First-principles data

CdZn6O7 (C2), N on the O site (NO) (site 1 of 4), doped with 7.14% nitrogen / DFT-PBEsol (remark: doubtful: the moment doesn't fit the electron count, so bands are partly filled on this k-mesh) / M_tot per cell: 0.875 Bohr magnetons / max. atomic spin moment ms: 0.301 Bohr magnetons
Sc2AlN3, (100) film, about 11 Å thick ({211} on the underlying cubic axes) / DFT-PBEsol / a: 3.071 Å / b: 7.518 Å / nearest-neighbor distance averaged over all atoms: 2.024 Å / vertical distance between the top and bottom atoms: 9.200 Å
MgSc2CSn (P2/m) / DFT-r2SCAN / density of electronic states g(E) within roughly 0.4 eV on either side of the Fermi level: 0.152 states/eV per atom
InGaAsSb (P3m1), Ti on the Ga site (TiGa), on 1 of 9 sublattice sites / DFT-PBEsol / a: 4.316 Å / cell length c: 7.093 Å / average distance from the dopant site to its 4 nearest neighbors: 2.623 Å / relative variation of the volume per atom: 0.614 %
RbNbCl6 (R-3) / PET-OMAD-S (machine-learned potential) / elastic stiffness c44: 5.66 GPa / Voigt-Reuss-Hill Poisson ratio ν_VRH: 0.283 / longitudinal wave speed cL in a polycrystal: 2.248 km s⁻¹ / transverse acoustic velocity vT in polycrystalline form: 1.238 km s⁻¹ / Debye temperature ΘD from the average sound velocity: 135.7 K
YPdAu4 (R3m), Cd on the Au site (CdAu) (6-fold site), doped with 25% cadmium / MS0 / density of electronic states g(E) within roughly 0.4 eV on either side of the Fermi level: 0.397 states/eV per atom
Sc6Ir5Pt (Cmmm) / DFT-HSE06 / density of electronic states g(E) within roughly 0.4 eV on either side of the Fermi level: 0.241 states/eV per atom
V4Cr2Mn3 (P-3m1) / DFT-r2SCAN / ΔHf: -0.01 eV atom⁻¹
TiCoGe (Pnma) / PET-OMat-S (machine-learned potential) / modulus of rigidity (Hill average): 73.28 GPa / Hill-averaged Young's modulus: 190.0 GPa / Voigt-Reuss-Hill Poisson ratio ν_VRH: 0.296 / longitudinal wave speed cL in a polycrystal: 5.950 km s⁻¹ / transverse acoustic velocity vT in polycrystalline form: 3.200 km s⁻¹ / Debye temperature ΘD from the average sound velocity: 442.6 K
Sc6InAl5 (Immm) / DFT (LDA) / density of electronic states g(E) within roughly 0.4 eV on either side of the Fermi level: 0.583 states/eV per atom
Mo4SSe4Te3 (Cm), neutral S-on-Mo antisite (next to 2 Se and 4 Te), 24-atom cell / r²SCAN+rVV10 / mean outward relaxation of the nearest neighbours around the defect: 0.135 Å / displacement d_max of the most displaced host atom: 0.262 Å
Na3GaI4 (I4/mmm) / r²SCAN+SOC (remark: doubtful: it includes the strain energy of another functional's geometry) / ΔHf: -1.29 eV atom⁻¹
hexagonal GaP, Se on the Ga site (SeGa), doped with 4.17% selenium / mBEEF / computed width of the largest electronic gap close to EF: 0.489 eV / computed ε(lowest unoccupied) − ε(highest occupied): 0.000 eV [experiment: GaP (P63mc): band gap 2.19 eV (nanostructure, film, 10 K, photoluminescence excitation)]
HfPdAs(10-10) (P-62m), 17.2 Å thin film / DFT-r2SCAN / nearest-neighbor distance averaged over all atoms: 2.585 Å / film thickness measured between the outermost atomic centers: 15.85 Å / minimum atomic pair distance r_min: 2.461 Å
Rb2AsSnH (P21/m) / PET-OMat-S (machine-learned potential) / Debye temperature ΘD from the average sound velocity: 148.7 K
Zr3Fe2Au, (101) surface slab, with a thickness of about 9 Å, orientation given in the ordered crystal's own axes / DFT-PBEsol / a: 3.083 Å / b: 10.91 Å / nearest-neighbor distance averaged over all atoms: 2.605 Å / vertical distance between the top and bottom atoms: 7.255 Å